Q: What does rev-vdW-DF2 give for ZB indium monophosphide?
A: The lattice parameter along the a axis is 5.926 Å.
Measurements on it find a = 5.87 Å (cubic, single crystal).

Q: What does DFT-PBEsol give for rhombohedral Bi2Te3 (space group R-3m) (on the r2SCAN+rVV10 structure) (remark: on the structure from r²SCAN+rVV10, of the electrons alone, at long wavelengths)?
A: The optical refractive index is 5.43 and the birefringence is 1.04.
In experiments on it, the refractive index is 9 (at 15000 nm).

Q: What does r2SCAN+rVV10 give for diiron arsenide (space group P4/nmm)?
A: The effective isotropic shear modulus μ is 32.5 GPa, the E (polycrystalline average) is 88.8 GPa, the isotropic Poisson's ratio is 0.367, the elastic constant C11 is 151 GPa, the elastic constant C12 is 77.3 GPa and the elastic constant C13 is 88.4 GPa.

Q: What does AM05 give for cerous phosphate (space group P21/c)?
A: The volume per atom is 12.5 Å^3/atom.
Measurements on it find a volume of 12.50 Å³/atom (diffraction).

Q: What does PBE+D3 give for perovskite potassium trifluorocobaltate(II) (remark: the highest polar mode's)?
A: The ωTO(Γ) is 402 cm⁻¹.

Task: estimate the r2SCAN+D3 result for magnesium gallium sulfide (space group C2/c).
Answer: heat of formation -1.10 eV atom⁻¹

Task: estimate the vdW-DF3-opt2 result for beryllium aluminium silicate (space group P6/mcc).
Answer: elastic constant C33 269 GPa, elastic constant C44 60.3 GPa and elastic constant C66 83.2 GPa
In experiments on it, the C33 is 257 GPa (beryl), the C44 is 65.36 GPa (beryl, single crystal, 298 K) and the C66 is 97.25 GPa (beryl).

Task: estimate the vdW-DF-cx result for gamma-trigermanium tetranitride (space group Fd-3m).
Answer: effective isotropic shear modulus μ 166 GPa, E (polycrystalline average) 401 GPa, isotropic Poisson's ratio 0.209, elastic constant C11 372 GPa, elastic constant C12 158 GPa and elastic constant C13 158 GPa
In the lab, it shows a shear modulus of 188 GPa (laser ultrasonics).

Q: What does r2SCAN0 give for CeCo3B2 (space group P6/mmm)?
A: The heat of formation is -0.26 eV atom⁻¹.

Q: What does HSEsol give for monoclinic copper germanium sulphide (space group Cc)?
A: The effective isotropic shear modulus μ is 37.7 GPa, the E (polycrystalline average) is 98.5 GPa, the isotropic Poisson's ratio is 0.307, the elastic constant C11 is 146 GPa, the elastic constant C12 is 58.2 GPa and the elastic constant C13 is 50.0 GPa.

Q: What does optB88-vdW give for Na2MnGe2Se6 (space group I4/mcm) (remark: in its own antiferromagnetic order)?
A: The net magnetic moment μ is 0.00 μ_B/atom.

Q: What does r2SCAN+D3 give for YGG (YGG)?
A: The volume per atom is 11.5 Å^3/atom.
As measured, it has a volume of 11.55 Å³/atom (diffraction).

Q: What does r2SCANh give for CsGdCdSe3 (space group Cmcm) (geometry optimized at the r²SCAN+rVV10 level)?
A: The calculated minimum direct band gap is 3.25 eV.
Experimentally, CsGdCdSe3 (Cmcm) has a band gap of 2.6 eV (single crystal, (010) face).

Q: What does DFT-HSE06 give for Fe2VSn (space group Fm-3m)?
A: The volume per atom is 14.2 Å^3/atom.
When Fe2VSn (Fm-3m) is measured, the volume is 13.23 Å³/atom (diffraction).

Q: What does LAK give for Tl2CdSnSe4 (space group I-42m)?
A: The calculated minimum direct band gap is 1.47 eV.
In the lab, it shows a band gap of 1.39 eV (optical).

Q: What does r2SCAN+rVV10 give for monoclinic nickel diphosphide?
A: The cohesive energy is 4.42 eV atom⁻¹.

Task: estimate the vdW-DF2 result for L21 Cu2MnAl.
Answer: net magnetic moment μ 0.88 μ_B/atom
In experiments on it, the saturation moment per atom is 0.95 μB (moment per Mn).

Task: estimate the OFR2 result for chalcopyrite-type zinc tin diphosphide.
Answer: bulk modulus 72 GPa
When it is measured, the bulk modulus is 69.4 GPa (chalcopyrite, 298 K).

Q: What does DFT-r2SCAN give for A15 V3Sn (space group Pm-3n)?
A: The lattice parameter along the a axis is 5.026 Å.
When V3Sn (Pm-3n) is measured, a = 4.97 Å (diffraction).

Task: estimate the revPBE+D3 result for (NH4)6Sb4(SO4)3F12 (space group P3).
Answer: optical dielectric constant 2.60

Q: What does DFT-HSE06 give for cubic zinc monoselenide?
A: The calculated band gap is 2.30 eV.
Experimentally, ZnSe (F-43m) has a band gap of 2.7 eV (bulk).

Task: estimate the revTPSS result for xenotime thulium(III) phosphate.
Answer: heat of formation -3.08 eV atom⁻¹
When TmPO4 (I41/amd) is measured, the formation enthalpy is -1965 kJ/mol (powder, 298.15 K, oxide-melt solution calorimetry).

Q: What does optB88-vdW give for TiBr4 (space group Pa-3)?
A: The lattice parameter along the a axis is 11.117 Å.
Experiment gives it a = 11.27 Å (D1_1 (SnI4 type), diffraction).

Q: What does HISS give for KCu4AsS4 (space group P21) (structure relaxed at the r²SCAN level)?
A: The calculated minimum direct band gap is 2.65 eV.

Q: What does optB86b-vdW give for C14 TiMn2?
A: The net magnetic moment μ is 0.00 μ_B/atom.

Q: What does r2SCAN0 give for olivine lithium iron(II) phosphate?
A: The volume per atom is 10.2 Å^3/atom.
When LiFePO4 (Pnma) is measured, the volume is 10.39 Å³/atom (293 K, diffraction).

Task: estimate the BLYP result for ferroelectric tin hexathiohypodiphosphate (remark: it relaxed far from the starting structure).
Answer: heat of formation -0.35 eV atom⁻¹

Q: What does OFR2 give for rock-salt ThC (space group Fm-3m)?
A: The lattice parameter along the a axis is 5.323 Å.
Experimentally, ThC (Fm-3m) has a = 5.346 Å (fcc).

Q: What does B3LYP give for antifluorite Na2Se (space group Fm-3m)?
A: The volume per atom is 26.8 Å^3/atom.
In the lab, it shows a volume of 26.31 Å³/atom (diffraction).

Q: What does vdW-DF3-opt2 give for YB6 (space group Pm-3m)?
A: The bulk modulus is 175 GPa.
As measured, it has a bulk modulus of 165.9 GPa (cubic CaB6-type, 300 K, synchrotron X-ray diffraction in diamond anvil cell).

Task: estimate the DFT-PBEsol result for rock-salt lithium bromide (space group Fm-3m).
Answer: lattice parameter along the a axis 5.410 Å
Experiment gives it a = 5.5 Å (rock-salt, powder X-ray diffraction).

Q: What does HSE06+D3 give for K3NaSn3Se8 (space group P4/nbm)?
A: The volume per atom is 28.4 Å^3/atom.